Simulation summary

We ran r²SCAN+U on LiCrMo2O8 (space group P-1) and found that its largest spin moment within a sphere is 2.38 μB. When it is measured, the ordered moment is 2.3 μB (for Cr, low-temperature neutron diffraction). When triclinic Ag2 F3 O1 (space group P-1, triclinic) is calculated with r²SCAN+rVV10, the largest spin moment within a sphere is 0.51 μB. When GdHBr2 (space group P63/mmc) is calculated with r²SCAN+rVV10, the largest spin moment within a sphere is 6.85 μB. We ran r²SCAN on orthorhombic Mn1 Ni6 Zn5 (space group Cmmm, orthorhombic) and found that its largest spin moment within a sphere is 3.66 μB. We ran r²SCAN on tetragonal Au4 Sc1 Ti1 (space group P4/mmm, tetragonal) and found that its largest spin moment within a sphere is 0.52 μB. We ran r²SCAN+U on monoclinic Cr3 K1 O8 (space group C2/m, monoclinic) and found that its largest spin moment within a sphere is 2.30 μB. When C26H30Cu2N4O10 (space group P-1) is calculated with r²SCAN+rVV10, the largest spin moment within a sphere is 0.67 μB. When LuFe6Ge6 (space group P6/mmm) is calculated with r²SCAN, the largest spin moment within a sphere is 2.54 μB and the best other order less best altermagnet is -290 meV per magnetic atom. In experiments on it, the ordered moment is 1.45 μB (powder, for Fe, 295 K, neutron diffraction). When monoclinic Np2 Pa2 S7 (space group Cm, monoclinic) is calculated with r²SCAN, the largest spin moment within a sphere is 3.63 μB. We ran r²SCAN+U on tetragonal Ag1 Cu2 F8 Tl1 (space group I422, tetragonal) and found that its largest spin moment within a sphere is 0.78 μB and its best other order less best altermagnet is -1.1 meV per magnetic atom. When monoclinic Hf2 S4 Ti1 (space group C2/m, monoclinic) is calculated with r²SCAN, the largest spin moment within a sphere is 0.97 μB. We ran r²SCAN on Zr2Fe2Al (space group Immm) and found that its largest spin moment within a sphere is 1.97 μB.